Computed values

In experiments on unstrained LuAuGe (P63mc), the volume is 19.68 Å³/atom (diffraction). LuAuGe (P63mc, No. 186) (under uniaxial strain of -0.75% in the [11-20] direction) was studied in AM05, where its average volume per atom equals 19.5 Å³/atom.
Within MACE-MPA-0 (machine-learned potential), GePbCSn (P3m1, No. 156) is found to have an average volume per atom of 22.9 Å³/atom.
Na2MnNiO4 (I-4m2, No. 119) was studied in DFT-PBEsol, where its average volume per atom equals 9.8 Å³/atom.
In experiments on unstrained ZnS (F-43m), the volume is 19.84 Å³/atom (diffraction). zinc blende ZnS (F-43m, No. 216) (under uniaxial strain of +0.8% in the [111] direction) was studied in DFT-PBEsol, where its average volume per atom equals 19.3 Å³/atom.
Within DFT-PBEsol, Ga2NP (P-4m2, No. 115) is found to have an average volume per atom of 15.4 Å³/atom.
InGe2BiSe5 (P3m1, No. 156) was studied in rev-vdW-DF2, where its average volume per atom equals 25.5 Å³/atom.
As measured, S (Fddd) has a volume of 25.32 Å³/atom (diffraction). sulfur (Pm-3m, No. 221) was studied in DFT (LDA), where its average volume per atom equals 16.2 Å³/atom.
Within PET-OMAD-S+D3(BJ) (machine-learned potential), InGa3Se4 (P3m1, No. 156) is found to have an average volume per atom of 23.9 Å³/atom.
As measured, unstrained MgCo6Ge6 (P6/mmm) has a volume of 13.27 Å³/atom (diffraction). Within DFT-PBEsol, MgCo6Ge6 (P6/mmm, No. 191) (under uniaxial strain of +2.4% in the [11-20] direction) is found to have an average volume per atom of 12.8 Å³/atom.
Within DFT (LDA), Sn5GeC4 (Imm2, No. 44) is found to have an average volume per atom of 17.3 Å³/atom.
Within DFT-PBEsol, HfSnSi2O8 (I-4m2, No. 119) (+1% (110) biaxial strain) is found to have an average volume per atom of 10.8 Å³/atom.
Experiment gives unstrained Ge (Fd-3m) a volume of 22.63 Å³/atom (298 K, diffraction). 4H-germanium (+2.4% (0001) biaxial strain) was studied in TPSS, where its average volume per atom equals 24.7 Å³/atom.